Computed values

[DFT-r2SCAN] face-centered cubic aluminium: electron-phonon coupling constant λ = 0.373, electrons' mean free path at 300 K = 27.23 nm [experimental value: electron–phonon coupling constant 0.38 (by McMillan's formula, inverted McMillan formula from Tc and the Debye temperature)]
[DFT-r2SCAN] rock-salt hafnium monocarbide: electron-phonon coupling constant λ = 0.189, electrons' mean free path at 300 K = 24.83 nm
[DFT-PBEsol] B1 hafnium mononitride, under 3 GPa: electron-phonon coupling constant λ = 0.706, electrons' mean free path at 300 K = 6.276 nm
[DFT-r2SCAN] rock-salt indium(II) telluride, under 2 GPa: electron-phonon coupling constant λ = 0.656, electrons' mean free path at 300 K = 6.674 nm [experimental value: InTe (Fm-3m) at ambient pressure: electron–phonon coupling constant 0.78 (polycrystal, by McMillan's formula, McMillan equation from Tc and calorimetric Debye temperature)]
[DFT-r2SCAN] rock-salt zirconium mononitride (space group Fm-3m, cubic), under 4 GPa: electron-phonon coupling constant λ = 0.820, electrons' mean free path at 300 K = 5.051 nm [experimental value: ZrN (Fm-3m) at ambient pressure: electron–phonon coupling constant 0.67]
[DFT-PBEsol] hexagonal close-packed yttrium, -0.75% (11-20) biaxial strain: electron-phonon coupling constant λ = 0.684, electrons' mean free path at 300 K = 2.183 nm [experimental value: unstrained Y (α, P63/mmc): electron–phonon coupling constant 0.3]
[DFT-PBEsol] Ag (space group Fm-3m) (remark: doubtful): electron-phonon coupling constant λ = 0.121 [experimental value: electron–phonon coupling constant 0.1 (empirical, from tunnelling, Tc and specific heat)]
[DFT-r2SCAN] AlB2-type vanadium diboride, [0001]–[11-20] shear strain: +2.25%: electron-phonon coupling constant λ = 0.321, electrons' mean free path at 300 K = 9.352 nm